Computed values

SrN [No. 12] / r2SCAN+rVV10 / bulk modulus 44 GPa
Ba2CaSnTe4 [No. 8] / HSE06 / cell volume per atom 39.4 Å^3/atom
K2Sn(AsO4)2 [P-3] / r2SCAN / density ρ 3.69 g/cm^3 / signed distance to the hull of all other phases (positive above) -4 meV atom⁻¹ / cohesion energy 4.31 eV atom⁻¹
ZnP2 [No. 14] / r2SCAN / ΔHf -0.31 eV atom⁻¹; vs lab value: ZnP2 (phase not stated): formation enthalpy -101.7 kJ/mol (298 K)
Li2V4O11 [No. 2], (010) face / r2SCAN+U+rVV10 (remark: perhaps lowered by a distortion) / surface formation energy 0.29 J/m2
Ir4Cu2Ga9 [No. 146] / r2SCAN / net spin moment 0.00 Bohr magnetons per atom
BeTiN2 [No. 62] / r2SCAN / ΔHf -1.43 eV atom⁻¹
Sc5HfN5 [No. 12] / r2SCAN+rVV10 / modulus of elasticity in shear 149 GPa / Young's modulus of elasticity 356 GPa
In8ZrRu(BO3)10 [No. 1] / HSE06 / computed Eg 1.86 eV
L21 Pd2HfSn / r2SCAN / cell volume per atom 17.6 Å^3/atom
SrMoN2 [P63/mmc] / r2SCAN / cell volume per atom 12.3 Å^3/atom
SrAgCuGeS4 [I-4] / r2SCAN+rVV10 / density ρ 4.56 g/cm^3 / signed distance to the hull of all other phases (positive above) 15 meV atom⁻¹ / cohesion energy 4.11 eV atom⁻¹
Tl4Hf3O12 [No. 2] / r2SCAN / bulk modulus 145 GPa
Sm3Pd3Ga8 [No. 71], (001) face / r2SCAN / r2SCAN-calculated energy of nondissociative adsorption of H2 -0.17 eV
In4SbP3 [P-43m] / r2SCAN+rVV10, with faces that a learned potential relaxed and DFT didn't / 5 nm particle formation energy from slabs optimized with a machine learning potential rather than DFT -0.100 eV atom⁻¹
CdGe11Te12 [No. 156] / r2SCAN+D4 / cell volume per atom 28.1 Å^3/atom
Na3Be2ZnP3 [No. 63], (001) face / r2SCAN (remark: may be polar) / surface formation energy 1.09 J/m2
Cs2RbCuWSeS4 [No. 11] / r2SCAN+rVV10 / ΔHf -1.05 eV atom⁻¹
La3GeN [No. 63] / r2SCAN+rVV10 / largest local moment 0.11 μB / spontaneous magnetization 0.00 T / absolute DOS spin polarization at EF 0.00 % / ferromagnetic stabilization energy relative to the lowest competing magnetic order -25 meV per magnetic atom
Ni5O2(OH)4F2 [P2/m] / r2SCAN+U / modulus of elasticity in shear 48 GPa / Young's modulus of elasticity 124 GPa
Ni5FeO6 [No. 12] / r2SCAN+U / density ρ 6.61 g/cm^3 / signed distance to the hull of all other phases (positive above) 28 meV atom⁻¹
cubic pyrochlore Y2Ge2O7 / PBEsol / cell volume per atom 11.1 Å^3/atom; vs lab value: Y2Ge2O7 (P41212): volume 13.02 Å³/atom (diffraction)
InSe [Pnnm] / r2SCAN / bulk modulus 25 GPa; vs lab value: InSe (3-layer polytype, R3m): bulk modulus 35 GPa (ultrasonic measurement)
Rh2Pd6ZnIn7 [Fd-3m], (110) surface / r2SCAN+rVV10 / surface formation energy 1.29 J/m2
PbBi4S7 [No. 164] / HSE06 with spin-orbit coupling / offset of the lowest direct bandgap above the fundamental bandgap (HSE06 hybrid functional with spin–orbit interaction) 0.00 eV / HSE06 energy gap without minus with spin-orbit interaction 0.62 eV
KSr2Nb3Ru8Sn5 [No. 123] / r2SCAN+rVV10 / bulk modulus 51 GPa
portlandite (Ca(OH)2) / the study of doping limits (r2SCAN+rVV10, against HSE06's band edges) / upper limit of the Fermi level under n-type doping, measured down from the CBM 1.84 eV
Zn11Se10Cl2 [No. 115] / r2SCAN+rVV10 / computed Eg 1.99 eV
hexagonal Gd2O3 [No. 164] / r2SCAN / weighted surface energy of the Wulff shape 1.00 J/m2 / surface area fraction of the dominant form on the equilibrium crystal shape 62 % / flatness of the equilibrium crystal shape 1.12 / elongation of the equilibrium crystal shape 1 / degree of sphericity of the equilibrium crystal habit 0.90 / ΔEf (5 nm particle) -3.574 eV atom⁻¹
MgZn3O4 [No. 186] / r2SCAN / ion-clamped dielectric constant (r²SCAN) 3.78
Ta3Nb2O11ClF [No. 63] / r2SCAN+D4 / exfoliation energy 8.4 meV Å⁻²
Al2(TeO3)3 [P63/m] / r2SCAN / modulus of elasticity in shear 26 GPa / Young's modulus of elasticity 68 GPa